First-principles data

As measured, ZnSe (F-43m) has a bulk modulus of 64.57 GPa.
Task: estimate the r2SCAN+rVV10 result for zinc-blende ZnSe.
Answer: bulk modulus B 68 GPa

Experimentally, Mg1.75SiH0.5O4 (alloy, hydrous wadsleyite, Imma) has a bulk modulus of 153 GPa (single crystal, isothermal, K' fixed at 4, high-pressure X-ray diffraction).
Q: What does LAK give for Mg7Si4O14(OH)2 (C2)?
A: The bulk modulus B is 149 GPa.

In experiments on CeCoIn5 (P4/mmm), the bulk modulus is 72.8 GPa.
Q: What does AM05 give for tetragonal CeCoIn5 (P4/mmm)?
A: The bulk modulus B is 78 GPa.

Measurements on ScAlO3 (Pnma) find a bulk modulus of 218 GPa (isothermal equation of state from diffraction to 5.2 GPa).
Q: What does PET-OMat, Reuss's bound at 300 K, on a structure that the potential relaxed and DFT didn't give for ScAlO3 perovskite?
A: The bulk modulus B is 194 GPa.